Simulation summary

Task: estimate the DFT-PBEsol result for O4PbSr2 (space group I4/mmm, #139).
Answer: formation energy -2.1 eV/atom
In the lab, O4PbSr2 (Pbam) shows a formation enthalpy of -1565 kJ/mol (powder, 298.15 K, isoperibol solution calorimetry in 6M HCl).

Q: What does DFT-PBEsol give for B3V (space group R-3m, #166) (-1.6% [1-100] uniaxial strain)?
A: The density of states within about 0.2 eV of the Fermi level is 0.160 states/eV per atom, the energy relative to the unstrained cell is 3.460 meV/atom and the uniaxial stress, positive in tension is -9.083 GPa.

Task: estimate the MACE-MPA-0 (machine-learned potential) result for Hf2TaV3C4 (space group P-3m1) (remark: without LO-TO splitting).
Answer: highest zone-center phonon frequency 594 cm-1

Q: What does DFT (r2SCAN) give for AlTi6W5 (space group Immm, #71) (-3% [100] uniaxial strain)?
A: The volume is 16 Å³/atom.

Q: What does PET-OMAD-S (machine-learned potential) give for Pb3SSeTe (space group Imm2)?
A: The formation energy is -0.5 eV/atom.

Q: What does DFT (LDA) give for PbTe2Zn (space group P3m1, #156)?
A: The mean electron effective mass is 0.45 m_e.

Q: What does PBEsol+DMFT give for cubic perovskite NbO3Sr (space group Pm-3m, #221) (P = 15 GPa)?
A: The largest lasting moment of a d shell in the paramagnet is 0.117 μB, the largest instantaneous moment of a d shell is 1.486 μB and the mass enhancement of the quasiparticles is 1.176.

Q: What does DFT (r2SCAN) give for Co6TaW (space group Pmm2, #25) (under biaxial strain of -1% in the (001) plane)?
A: The density of states within about 0.2 eV of the Fermi level is 0.706 states/eV per atom, the spin polarisation near the Fermi level is -30.69 % and the largest spin moment on one atom is 1.030 μB.